Calculations on GeSi₄ [I4₁/amd] with PET-OMAD-S (machine-learned potential) yield an average volume per atom of 20.5 Å3/atom.

With DFT (LDA), we obtain for the (11-20) surface of SnGe4S2Te3 [R3m] (8.1 Å film) (remark: doubtful: it includes the strain energy of another functional's geometry) a γ_surf of 0.48 J m-2.

Calculations on intermetallic V₃Co₄Ga [Fmmm] with DFT-r2SCAN yield a magnetization M of 0.75 μ_B/atom.

Calculations on RbAu2PSe4 [I222] with DFT-PBEsol yield a formation enthalpy of -0.32 eV atom⁻¹.

Calculations on the (010) surface of CrPd2Au6 [C2/m] (7.9 Å film) with DFT-r2SCAN (remark: not the ground state) yield a γ_surf of 1.30 J m-2.

Calculations on a neutral interstitial nitrogen atom in intermetallic TiNbZn₂ [P4/mmm] (32 atoms/cell) with DFT-PBEsol yield a near-Fermi-level density of states (DOS, window half-width ≈ 0.4 eV) of 0.646 states/eV per atom.

With DFT-HSE06, we obtain for a (100) slab of intermetallic Nb₅Ni [Cmmm] (thickness t = 9.1 Å) (remark: doubtful: it includes the strain energy of another functional's geometry) a γ_surf of 2.26 J m-2.

With DFT-r2SCAN, we obtain for a selenium-for-oxygen substitution in inverse perovskite Rb₃AuO (1 in every 7 substituted) an average distance from the dopant site to its 6 nearest neighbors of 3.270 angstrom and a volume change per atom of 2.854 %.

With HISS, we obtain for a neutral Na-on-Tl antisite (next to 4 K, 2 Na and 6 Tl) in K8Na3Tl13 [R-3m] (24-atom cell) a near-Fermi-level density of states (DOS, window half-width ≈ 0.4 eV) of 0.332 states/eV per atom.

With DFT-r2SCAN, we obtain for the (010) surface of Sc3NO3 [P21/m] (7.8 Å film) a VBM depth below vacuum of 4.61 eV.

With DFT-PBEsol, we obtain for a gold-for-zinc substitution (next to 4 Ag and 8 Zn) in intermetallic Ag₄Zn₅ [I4/mmm] (1 in every 15 substituted) an energy of substitution of -0.22 eV.

Calculations on a (101̄0) slab of In₃SbTe₂ [P3̄m1] (thickness t = 7.5 Å) with DFT-PBEsol yield a γ_surf of 0.45 J m-2.

With DFT-HSE06, we obtain for an indium-for-germanium substitution (site 1 of 4) in Ge₃C₂ [I4̄m2] (3.33% In-doped) a near-Fermi-level density of states (DOS, window half-width ≈ 0.4 eV) of 0.073 states/eV per atom.

With DFT-r2SCAN, we obtain for the (10-10) surface of Bi2SbTe [R-3m] (8.0 Å film) (remark: doubtful) a near-Fermi-level density of states (DOS, window half-width ≈ 0.2 eV) of 0.443 states/eV per atom.

Calculations on Rb₂TiCl₄Br₂ [I4/mmm] with PET-OMat-S (machine-learned potential) yield a polycrystalline shear modulus in the Voigt-Reuss-Hill approximation of 4.76 GPa, a Hill-averaged Young's modulus of 12.30 GPa, an elastic stiffness constant C11 of 17.70 GPa, an elastic stiffness constant C12 of 5.33 GPa, an elastic stiffness constant C13 of 7.36 GPa and an elastic stiffness constant C33 of 13.50 GPa.

Calculations on a niobium-for-titanium substitution in Tl₃TiOF₅ [P1] (1 in every 4 substituted) with DFT-PBEsol yield an energy of substitution of 2.34 eV.

With DFT-PBEsol, we obtain for a (100) slab of LaCuS₂ (lanthanum copper sulfide) [Pnma] (thickness t = 7.2 Å) a VBM depth below vacuum of 4.90 eV.

With DFT (LDA), we obtain for an aluminum-for-zinc substitution in stannite Cu₂ZnGeSe₄ (1 in every 4 substituted) (remark: doubtful: it includes the strain energy of another functional's geometry) an energy of substitution of -0.10 eV.

Calculations on a (110) slab of In₂GeTe [I4̄2d] (thickness t = 9.0 Å) with DFT-HSE06 yield a VBM depth below vacuum of 4.92 eV.

With vdW-DF3-opt2, we obtain for intermetallic Ti₃In [I4/mmm] (remark: doubtful: it includes the strain energy of another functional's geometry) a formation enthalpy of -0.14 eV atom⁻¹.

With DFT-PBEsol, we obtain for a manganese-for-aluminum substitution in MgAl₂O₄ spinel (1 in every 16 substituted) an energy of substitution of 4.09 eV.

With WC, we obtain for L12 Fe₃Pt a near-Fermi-level density of states (DOS, window half-width ≈ 0.4 eV) of 1.176 states/eV per atom, a degree of spin polarisation around E_F of -44.87 % and a largest single-site spin moment (m_max) of 2.724 μB. In experiments on it, the ordered moment is 2.7 μB (for Fe).

Calculations on CuAl₂AsSe₂ [F222] with optB88-vdW yield a CBM effective mass of 0.14 mₑ.

Calculations on ScAg₂InO₄ (scandium silver indium oxide) [P3̄m1] with MACE-MPA-0 (machine-learned potential) yield a lowest optical phonon frequency at Γ (imaginary shown as negative) of 34.01 1/cm.

Calculations on an atomically thin sheet of Sb₃AsS₆ with DFT-PBEsol (remark: doubtful) yield a CBM depth below vacuum of 4.50 eV.

With DFT-HSE06, we obtain for Mn substituting for Mo in beta-MoGe2 [I4/mmm] (1 in 9) a near-Fermi-level density of states (DOS, window half-width ≈ 0.4 eV) of 0.160 states/eV per atom, a degree of spin polarisation around E_F of -31.53 %, a total spin moment per cell of 3.062 μB and a largest single-site spin moment (m_max) of 3.818 μB.

Calculations on a (110) slab of K₂PuCl₆ (potassium plutonium chloride) [C2/m] (thickness t = 5.9 Å) with LDA+U yield a largest single-site spin moment (m_max) of 4.003 μB.

Calculations on a (010) slab of Cs₆AlSb₃ (cesium aluminum antimonide) [P2₁/m] (thickness t = 9.7 Å) with PET-OMat-S (machine-learned potential) yield a γ_surf of 0.17 J m-2.

With DFT-HSE06, we obtain for a lead-for-germanium substitution (4-fold site) in BaIrGe₃ (barium iridium germanide) [I4mm] (1 in every 15 substituted) a near-Fermi-level density of states (DOS, window half-width ≈ 0.4 eV) of 0.325 states/eV per atom.

Calculations on a neutral In-on-Al antisite (next to 4 As) in In2Al3PAs4 [I-4m2] (30-atom cell, from the pure elements) with DFT (LDA) (remark: doubtful: it includes the strain energy of another functional's geometry) yield an E_f of 0.52 eV.

With MACE-MPA-0 (machine-learned potential), we obtain for a (112̄0) slab of Sc₃GeS₂ [P3̄m1] (thickness t = 7.4 Å) a γ_surf of 1.09 J m-2.

With DFT-r2SCAN, we obtain for a niobium-for-titanium substitution (site 2 of 2) in Ti₄GaC₂Se [P6̄m2] (1 in every 16 substituted) a near-Fermi-level density of states (DOS, window half-width ≈ 0.4 eV) of 0.321 states/eV per atom.